Computed values

| crystal | space group | case | theory | remark | result | lab value |
|---|---|---|---|---|---|---|
| In2GaAlO6 | R3 | - | LDA | - | calculated band gap 1.80 eV | - |
| In$_2$Ag | No. 160 | external pressure of 0.5 GPa | GGA-PBE | - | volume 23.5 Å³ per atom | In2Ag (I4/mcm) at ambient pressure: volume 22.17 Å³/atom (diffraction) |
| ZnPtY$_2$ | No. 123 | (001) plane strained biaxially by -0.5% | BLYP | - | volume 22.6 Å³ per atom | - |
| iridium triantimonide | No. 204 | [111] axis strained uniaxially by -0.8% | SevenNet-0 (machine-learned potential) | - | volume 25.9 Å³ per atom | unstrained IrSb3 (Im-3): volume 24.73 Å³/atom (diffraction) |
| MoCrMg$_2$O$_8$ | No. 38 | [100] axis strained uniaxially by -1.5% | PET-OMat-S (machine-learned potential) | - | E$_{strained}$ − E$_{unstrained}$ 0.705 meV per atom; uniaxial stress (+ tensile, − compressive) -1.157 GPa | - |
| hcp gold | - | +1.6% equibiaxial strain in (11$\bar{2}$0), other strain components zero | r²SCAN | doubtful | mean density of states in a window of roughly ±0.2 eV centred on E$_F$ 0.290 states/eV per atom | - |
| RbCl | Pm-3m | +2% biaxial strain in the (111) plane | SevenNet-0+D3(BJ) (machine-learned potential) | - | volume 31.0 Å³ per atom | unstrained RbCl (Fm-3m): volume 35.60 Å³/atom (diffraction) |
| MgGe2TeO6 | Fm-3m | - | GGA-PBE | - | formation energy -1.14 eV per atom | - |
| PtAsF | - | two-dimensional crystal, uniaxial strain ε$_{yy}$ = +3%, y in-plane and ⊥ shortest lattice vector | PET-OMat-S (machine-learned potential) | - | E$_{strained}$ − E$_{unstrained}$ 3.420 meV per atom; 2D uniaxial stress σ (positive in tension) 1.090 N/m | - |
| Ni$_9$PtFe$_2$ | No. 65 | - | PET-OMat-S (machine-learned potential) | - | bulk elastic modulus 188 GPa | - |
| Ga2AlPAs2 | P3m1 | - | GW (G0W0 from PBE) | - | calculated lowest direct bandgap 1.599 eV | - |
| In3PAs2 | Cmc21 | - | GFN1-xTB (tight binding) | without LO-TO splitting | highest-frequency Γ mode without LO–TO splitting 335 cm^-1 | - |
| OsTiSr$_2$S$_6$ | No. 87 | - | MACE-MPA-0 (machine-learned potential) | - | elastic constant C$_{44}$ 19.07 GPa; Poisson's ratio ν$_H$ in the Hill approximation 0.343; v$_L$ (polycrystal) 4.876 km s⁻¹; v$_t$ (polycrystal) 2.384 km s⁻¹; elastic-constant Debye temperature T$_D$ 289.2 K | - |
| ZnCdTe$_2$ | No. 156 | - | GGA-PBEsol | - | elastic constant C$_{33}$ 87.55 GPa; elastic constant C$_{44}$ 15.02 GPa | - |
| Cd$_5$Ge$_3$O$_8$ | No. 8 | - | LDA | doubtful: it includes the strain energy of another functional's geometry | formation energy -1.07 eV per atom | - |
| Al$_2$AgCo$_2$Ni | No. 115 | - | EAM (force field) | doubtful: it relaxed to a cell whose proportions differ from the given one's by over 8% | Voigt–Reuss–Hill shear modulus 17.28 GPa; Hill-averaged Young's modulus 48.58 GPa; elastic constant C$_{11}$ 91.77 GPa; elastic constant C$_{12}$ 81.23 GPa; elastic constant C$_{13}$ 80.48 GPa; elastic constant C$_{33}$ 105.6 GPa | - |